Calculated properties

Q: What does PBEsol give for Ba3O6W (R-3, No. 148)?
A: The isotropic shear modulus μ (Hill approximation) is 23.55 GPa, the isotropic Young's modulus in the Voigt–Reuss–Hill (VRH) scheme is 64.94 GPa, the elastic stiffness coefficient c11 is 131.6 GPa, the elastic stiffness coefficient c12 is 67.93 GPa, the elastic stiffness coefficient c13 is 72.35 GPa and the elastic stiffness coefficient c33 is 116.1 GPa.

Task: estimate the r2SCAN result for RbZn2BO3Cl2 (R32) (at 3 GPa).
Answer: lowest zone-center optical phonon frequency (negative if imaginary) 23.82 cm-1, direction-averaged optical dielectric constant 2.513, directionally averaged long-wavelength refractive index 1.585 and extraordinary minus ordinary refractive index -0.019

Task: estimate the mBJ result for Cl2HTl (R-3m, No. 166).
Answer: average electron effective mass 0.91 m0

Q: What does HSE06 give for K2ZrO3 (Cmmm)?
A: The calculated band gap is 3.81 eV.

Task: estimate the LDA result for Zr2AgAl (P4/mmm).
Answer: ΔHf -0.33 eV atom⁻¹

Task: estimate the PBEsol result for Ca2CdO6Se (R-3, No. 148).
Answer: ΔHf -1.82 eV atom⁻¹

Task: estimate the r2SCAN result for Co2HfSc3 (Fmm2, No. 42).
Answer: crystallographic density Dx 6.527 g cm⁻³, avg. NN distance rNN 2.650 Å, average distance from Sc to its 4 nearest neighbors 2.718 Å and average distance from Hf to its 4 nearest neighbors 2.616 Å

Q: What does TM give for BaRh2Sb2 (I4/mmm, No. 139)?
A: The ΔHf is -0.70 eV atom⁻¹.

Task: estimate the SCAN result for Ni3S2 (R32, No. 155).
Answer: atomic volume 13.0 Å³ per atom
In the lab, it shows a volume of 13.60 Å³/atom (diffraction).

Task: estimate the HSE06 result for As4Ga5N (Imm2, No. 44).
Answer: DOS within ~0.2 eV of EF 0.007 states/eV per atom

Task: estimate the HSE06 result for Hf2Sn (Cmmm, No. 65).
Answer: θD from the mean sound velocity 255.6 K

Task: estimate the PBEsol result for LiYPdGe (F-43m) (remark: doubtful).
Answer: static εr 26.5

Task: estimate the r2SCAN result for SrGe2 (I41/amd).
Answer: DOS within ~0.2 eV of EF 0.351 states/eV per atom, ħω_p (directional average) 3.568 eV, Drude ħω_p (ab-plane component) 3.916 eV, ħω_p,c 2.744 eV, (ρλ)_avg over directions 23.69 10⁻¹⁶ Ω m² and (ρλ)_ab 20.14 10⁻¹⁶ Ω m²

Q: What does PBEsol give for BaRhSi2 (R-3m, No. 166) (remark: without LO-TO splitting)?
A: The highest-frequency Γ mode without LO–TO splitting is 318 cm-1.

Q: What does r2SCAN give for Al5AsSb4 (R3m) (+0.75% shear strain between [0001] and [11-20]) (remark: without LO-TO splitting)?
A: The highest-frequency Γ mode without LO–TO splitting is 359 cm-1.

Q: What does r2SCAN give for ordered Hf0.75Zr0.25Ta0.5Nb0.5Ge (C2, No. 5)?
A: The atomic volume is 18.3 Å³ per atom.

Q: What does AFQMC give for AlPS2Se2 (P1, No. 1)?
A: The cohesive energy Ec is 3.641 eV atom⁻¹.

Q: What does r2SCAN+rVV10 give for S2Se2SnTi (P3m1, No. 156) (at 8 GPa) (remark: without LO-TO splitting)?
A: The highest-frequency Γ mode without LO–TO splitting is 379 cm-1.

Task: estimate the PET-OMAD-S (machine-learned potential) result for CaHgO2 (R-3m, No. 166) (+3% uniaxial strain along [11-20]).
Answer: atomic volume 17.2 Å³ per atom

Task: estimate the HISS result for Cu6InRh3Sn2 (C2/m, No. 12).
Answer: calculated band gap 0.00 eV

Task: estimate the PET-MAD-S 1.6 (machine-learned potential) result for CuGeLaY (Amm2, No. 38).
Answer: ΔHf -0.63 eV atom⁻¹

Task: estimate the PBEsol result for ordered W0.5Mo0.5Pt (Pmm2, No. 25).
Answer: atomic volume 15.0 Å³ per atom

Task: estimate the LDA result for AlCo2Cr (Fm-3m, No. 225) (+2% biaxial strain in the (001) plane, other dimensions held).
Answer: calculated band gap 0.00 eV
In the lab, unstrained AlCo2Cr (L2_1, Fm-3m) shows a band gap of 0 eV (metallic, no gap).

Task: estimate the PBEsol result for GaInS4Sr (P4/nbm, No. 125).
Answer: hole effective mass (harmonic mean over directions) 0.901 m0, isotropic shear modulus μ (Hill approximation) 21.24 GPa, isotropic Young's modulus in the Voigt–Reuss–Hill (VRH) scheme 53.34 GPa, elastic stiffness coefficient c11 58.66 GPa and elastic stiffness coefficient c12 20.16 GPa